DFT results

Within r²SCAN, Ga1 In3 N4 [R3m] is found to have a cell volume per atom of 14.5 A^3/atom.
rutile tin dioxide [P4_2/mnm] ((001) in-plane biaxial strain of -1%) was studied in PBE+D3(BJ), where its cell volume per atom equals 12.1 A^3/atom. When unstrained SnO2 (P42/mnm) is measured, the volume is 11.91 Å³/atom (diffraction).
InGaAl2O6 [Cm] (+1.5% biaxial strain in the (010) plane) was studied in GGA-PBEsol, where its cell volume per atom equals 11.1 A^3/atom.
ZrWMo4N6 [P3m1] (+2.4% uniaxial strain along [1-100]) was studied in r²SCAN, where its cell volume per atom equals 10.5 A^3/atom.
Within RPBE, WC-type NbN [P-6m2] is found to have a cell volume per atom of 11.1 A^3/atom. In experiments on it, the volume is 10.44 Å³/atom (diffraction).
Within MACE-MPA-0 (machine-learned potential), MnO2 [Pnnm] (+3% uniaxial strain along [001]) (remark: doubtful) is found to have a cell volume per atom of 9.9 A^3/atom. In the lab, unstrained MnO2 (P42/mnm) shows a volume of 9.30 Å³/atom (diffraction).
Within revPBE+D3(BJ), AgAlOSe [Pmm2] is found to have a cell volume per atom of 23.3 A^3/atom.
HfSnS2Se2 [P3m1] was studied in rev-vdW-DF2, where its cell volume per atom equals 24.1 A^3/atom.
Within MACE-MPA-0 (machine-learned potential), Ca1 In2 Se4 [I-42m] is found to have a cell volume per atom of 32.9 A^3/atom.
stannite-type CZTSe ((100) in-plane biaxial strain of -1.5%) was studied in PBE+D3, where its cell volume per atom equals 23.1 A^3/atom. Experiment gives unstrained Cu2ZnSnSe4 (I-42m) a volume of 22.93 Å³/atom (diffraction).
Mo1 O4 W1 [Cm] (external pressure of 4.5 GPa) was studied in DFT-LDA, where its cell volume per atom equals 10.3 A^3/atom.
Within SevenNet-0 (machine-learned potential), Au1 Pd1 Sn8 [C222] is found to have a cell volume per atom of 25.6 A^3/atom.
Within GGA-PBE, rhombohedral perovskite cesium germanium chloride ((0001) in-plane biaxial strain of +0.75%) is found to have a cell volume per atom of 33.9 A^3/atom.
Within GGA-PBEsol, HfGeW2O10 [Pmm2] (-1% biaxial strain in the (001) plane) is found to have a cell volume per atom of 12.3 A^3/atom.
W3MoN4 [Pmm2] (-0.8% biaxial strain in the (100) plane) was studied in GGA-PBE, where its cell volume per atom equals 10.2 A^3/atom.
B1 cadmium sulfide was studied in PET-MAD-S 1.6 (machine-learned potential), where its cell volume per atom equals 20.2 A^3/atom. When CdS (F-43m) is measured, the volume is 24.81 Å³/atom (diffraction).
trigonal dititanium carbide [R-3m] ((10-10) in-plane biaxial strain of -0.5%) was studied in GFN1-xTB (tight binding), where its cell volume per atom equals 12.6 A^3/atom.
Within GGA-PBEsol, LiPdGaF6 [P-31c] (-1% biaxial strain in the (0001) plane) is found to have a cell volume per atom of 11.2 A^3/atom.
Ga1 In3 O6 [R3] ((0001) in-plane biaxial strain of +2.4%) was studied in GGA-PBE, where its cell volume per atom equals 12.7 A^3/atom.
Within r²SCAN, Ge2 Hf1 O8 Zr1 [P2] ((100) in-plane biaxial strain of +0.5%) is found to have a cell volume per atom of 12.2 A^3/atom.
Within GGA-PBEsol, Lu3NTe3 [P-62m] is found to have a cell volume per atom of 25.8 A^3/atom.
Si1 Sn1 [Fmmm] ((010) in-plane biaxial strain of -1.2%) was studied in GFN1-xTB (tight binding) (remark: doubtful: it relaxed to a cell whose proportions differ from the given one's by over 8%), where its cell volume per atom equals 27.5 A^3/atom.
Within PET-OMAD-S+D3(BJ) (machine-learned potential), Al4 S2 Se1 Te1 [P3m1] (P3m1 atomic arrangement with 0% mixed pairs) is found to have a cell volume per atom of 23.1 A^3/atom.
Within GGA-PBE, wurtzite gallium phosphide [P6_3mc] is found to have a cell volume per atom of 20.9 A^3/atom. When GaP (F-43m) is measured, the volume is 20.24 Å³/atom (diffraction).